Computed values

Ta2N (space group I41/amd) / LDA / average volume per atom: 12.8 Å3/atom
monoclinic Ge2Sb2S5 (space group Cm) / LDA / average volume per atom: 22.2 Å3/atom
cubic Ba4As3 (space group I-43d) / r²SCAN (remark: doubtful) / density of states within about 0.4 eV of the Fermi energy: 0.675 states/eV per atom
orthorhombic ZnGeN2 (space group Pna21), -3% biaxial strain in the (001) plane / GGA-PBEsol / average volume per atom: 10.8 Å3/atom [measured: unstrained ZnGeN2 (Pna21): volume 11.40 Å³/atom (diffraction)]
HfTa3Si2Ge2 (space group Pm), at 3 GPa / LDA / density of states within about 0.2 eV of the Fermi energy: 0.541 states/eV per atom
MoW3 (space group Ama2) / LDA (VWN) (remark: doubtful) / density of states within about 0.2 eV of the Fermi energy: 0.447 states/eV per atom
tetragonal CaOsO2Se (space group P4/mmm) / GGA-PBE / density of states within about 0.2 eV of the Fermi energy: 0.420 states/eV per atom
hexagonal TaWCo6 (space group P-6m2) / LDA / enthalpy of formation: -0.29 eV atom⁻¹
Ga2AlP2N (space group P3m1), -1.5% biaxial strain in the (11-20) plane, other dimensions held / GGA-PBEsol / ΔE vs. the undeformed cell: 6.133 meV per atom / average in-plane stress (tensile positive): -3.909 GPa
Pb4ZnSe5 (space group I4/mmm), on the lattice of Pb4SnSe5 / LDA / calculated direct band gap: 0.815 eV
orthorhombic Y3TaO7 (space group Cmcm), at 16 GPa / optB88-vdW (remark: doubtful) / electron effective mass m*: 1.21 m_e
hexagonal BiBr3 (space group P6322), -3% biaxial strain in the (0001) plane / GLLB-SC / hole effective mass (harmonic mean over directions): 1.546 m_e
diamond cubic Si / PET-MAD-S 1.6 (machine-learned potential) / empirical Vickers hardness estimate: 8.457 GPa / isotropic aggregate VP: 8.355 km s⁻¹ / shear sound speed (polycrystalline): 4.923 km s⁻¹ / Debye temperature from elastic wave velocities: 596.6 K [measured: microindentation hardness 1150 kgf/mm², longitudinal speed of sound 9.1 km/s, transverse speed of sound 5.41 km/s, Debye temperature 645 K (diamond, 300 K)]
rhombohedral ordered Hf0.4Zr0.6C (space group R-3m), -0.5% biaxial strain in the (10-10) plane / GGA-PBE / a-axis lattice constant: 3.315 angstrom / c lattice constant: 40.37 angstrom / density ρ: 8.988 g/cm^3 / mean NN distance: 2.331 angstrom / minimum distance from Hf to its nearest neighbors: 2.321 angstrom / maximum distance from Hf to its first-shell neighbors: 2.333 angstrom
NaB (space group P63/mmc) / optB88-vdW / calculated band-gap energy: 0.00 eV
orthorhombic MoPt2 (space group Immm), +3% shear strain between [001] and [010] / EAM (force field) / ΔE vs. the undeformed cell: 2.284 meV per atom / τ_shear: 1.588 GPa
rhombohedral GeS (space group R3m) / LDA (remark: without LO-TO splitting) / ω_max(Γ): 128 cm^-1
hexagonal TmCo2C (space group P6222) / GGA-PBE / a-axis lattice constant: 4.882 angstrom / c lattice constant: 7.178 angstrom
V2SnGe (space group Pmmm), at 4 GPa / GGA-PBEsol / calculated band-gap energy: 0.00 eV
cubic LiGa3 (space group Pm-3m), on the lattice of LiAl3 / r²SCAN / lowest zone-centre optic mode frequency (negative when imaginary): 93.86 cm^-1
tetragonal In3La (space group P4/mmm), on the lattice of Li3La / GGA-PBE / bulk modulus K: 55 GPa
LaI2, 2D slab / LDA / work function Φ: 4.02 eV
ZrTaMn (space group Imma), -1% biaxial strain in the (010) plane / GGA-PBE / density of states within about 0.2 eV of the Fermi energy: 0.795 states/eV per atom / ΔE vs. the undeformed cell: 3.167 meV per atom / average in-plane stress (tensile positive): -2.780 GPa
Zr3CN2 (space group C2/m), on the lattice of Ti3CN2 / GGA-PBEsol / density of states within about 0.4 eV of the Fermi energy: 0.225 states/eV per atom
monoclinic In3PAsSb (space group Cm) / PBE+D3(BJ) (remark: doubtful: it includes the strain energy of another functional's geometry) / enthalpy of formation: -0.11 eV atom⁻¹
trigonal ordered In0.125Ga0.875N (space group P3m1) / PW91 (remark: doubtful: it includes the strain energy of another functional's geometry) / enthalpy of formation: -0.49 eV atom⁻¹
monoclinic SnSiGe2O8 (space group P2/m) / PET-MAD-S 1.6 (machine-learned potential) / lowest zone-centre optic mode frequency (negative when imaginary): 149.9 cm^-1
tetragonal Sr3Hf2SnO9 (space group P4/mmm) / r²SCAN / a-axis lattice constant: 4.099 angstrom / c lattice constant: 12.24 angstrom / density ρ: 7.123 g/cm^3 / mean NN distance: 2.210 angstrom / minimum distance from Sn to its nearest neighbors: 2.023 angstrom / maximum distance from Sn to its first-shell neighbors: 2.050 angstrom
β-tridymite SiO2, +0.8% uniaxial strain along [0001] / RPBE / ΔE vs. the undeformed cell: 0.697 meV per atom / axial stress under uniaxial loading (tensile positive): 1.560 GPa
orthorhombic ordered Hf0.5Zr0.5O2 (space group Pmma) / LDA / calculated direct band gap: 4.311 eV
TiGeSi2O8 (space group P3m1), at 15 GPa / LDA / average volume per atom: 17.5 Å3/atom
SnO2, 2D slab / vdW-DF2 / ionization potential: 8.63 eV